Mo-Ni-Cu-Al compound Mo2NiCuAl6 (Amm2)
functional: PET-OMat-S (machine-learned potential)
compression modulus: 130 GPa

InGeP (Cm)
functional: optB86b-vdW
remark: doubtful: it includes the strain energy of another functional's geometry
formation energy: 0.10 eV/atom

W2Mo2CrN5 (tungsten molybdenum chromium nitride) (P3m1)
functional: r²SCAN
atomic volume: 9.8 Å³ per atom

HfTaV2Ge2 (hafnium tantalum vanadium germanide) (P4mm)
functional: r²SCAN
stiffness matrix element C33: 360.1 GPa
stiffness matrix element C44: 81.99 GPa
Poisson's ratio (Voigt–Reuss–Hill average): 0.323

Co-Ni compound CoNi7 (Fm-3m)
functional: r2SCAN+rVV10
atomic volume: 10.5 Å³ per atom

AlB2N2P (Imm2)
functional: MS2
DOS near EF (about ±0.2 eV): 0.119 states/eV per atom

CrZrN2 (C2/m), spins 120° spiral
functional: WC
calculated band gap: 0.00 eV

Sb10Te3 (R-3m)
functional: r2SCAN+D3(BJ)
atomic volume: 31.2 Å³ per atom
experiment: volume 30.84 Å³/atom (293 K, diffraction)

SnSeTe, two-dimensional structure, in-plane strain: +1%, biaxial
functional: r2SCAN+rVV10
mean distance to the closest neighbouring atom: 2.819 angstrom
thickness d from the bottommost to the topmost atom: 9.960 angstrom
minimum first-shell distance around Se: 2.772 angstrom
first-shell Se bond distance (max.): 2.772 angstrom

ZnBa2TeO6 (R-3m)
functional: DD-r2SCANH
calculated band gap: 5.00 eV
experiment: band gap 3.52 eV (12-layer polytype, powder, UV-visible absorption)

Zn5S3Se2 (R3m), uniaxial strain ∥ [0001]: -2.25%
functional: vdW-DF2
calculated direct gap Eg,dir: 1.153 eV

Cd2Co2AuRhTa2 (P-4m2), biaxial ε∥ = +3%, (110) plane
functional: GGA-PBEsol
atomic volume: 15.8 Å³ per atom

Mg3S2Te (Immm)
functional: r2SCAN-L
formation energy: -1.31 eV/atom

Ti2Sb (P63/mmc)
functional: WC
atomic volume: 17.6 Å³ per atom

D019 SnTi3 (P6_3/mmc), +1.5% [0001] uniaxial strain, lateral dimensions fixed
functional: GGA-PBEsol
strain energy per atom: 1.807 meV atom⁻¹
uniaxial stress σ (positive in tension): 3.399 GPa

A15 Cr3Si, biaxial ε∥ = +3%, (001) plane
functional: AM05
atomic volume: 11.5 Å³ per atom
experiment: unstrained Cr3Si (Pm-3n): volume 11.81 Å³/atom (diffraction)

D1a Ni4W
functional: HISS
calculated band gap: 0.00 eV

GaTi2C MAX phase, biaxial ε∥ = +1.5%, (11-20) plane
functional: r²SCAN
unit cell dimension a: 3.101 angstrom
length of lattice vector c: 13.56 angstrom
D_calc: 5.274 g/cm3
mean distance to the closest neighbouring atom: 2.300 angstrom
minimum first-shell distance around C: 2.113 angstrom
first-shell C bond distance (max.): 2.133 angstrom
experiment: unstrained GaTi2C (MAX phase, P63/mmc): a = 3.07, c = 13.52 Å

Pb3Be3S2Se4 (Cm)
functional: TASK
mh* (harmonic average over directions): 0.721 mₑ

PdTe2 (P-3m1), +3% biaxial strain in the (10-10) plane
functional: r2SCAN+SOC
DOS near EF (about ±0.2 eV): 0.479 states/eV per atom
Fermi velocity averaged over the Fermi surface: 5.574 10⁵ m/s
strain energy per atom: 10.35 meV atom⁻¹
average in-plane normal stress (+ tensile, − compressive): 2.109 GPa

LiYO2 (lithium yttrium oxide) (P4/nmm), constrained to the LiBiO2 lattice
functional: rev-vdW-DF2
E_onset (α = 10 μm⁻¹): 4.677 eV
power reflection coefficient at 589 nm: 12.04 %
index of refraction at 589 nm: 2.063
optical constant k at λ = 589 nm: 0.011
index of refraction at 193 nm: 2.486
optical constant k at λ = 193 nm: 0.980

Au-Ni-Sn compound AuNi2Sn3 (P6_3/mmc)
functional: HSE
calculated band gap: 0.00 eV

C16H4Cl4N4 (P-1), under biaxial strain of +1% in the (001) plane, other dimensions fixed
functional: r2SCAN+D3(BJ)
calculated direct gap Eg,dir: 1.769 eV

Nb2MoCrN4 (P-6m2)
functional: SevenNet-l3i5 (machine-learned potential)
stiffness matrix element C44: 12.98 GPa
Poisson's ratio (Voigt–Reuss–Hill average): 0.430
speed of sound (longitudinal, polycrystalline): 6.821 km/s
isotropic aggregate VS: 2.385 km/s
elastic-constant Debye temperature TD: 366.7 K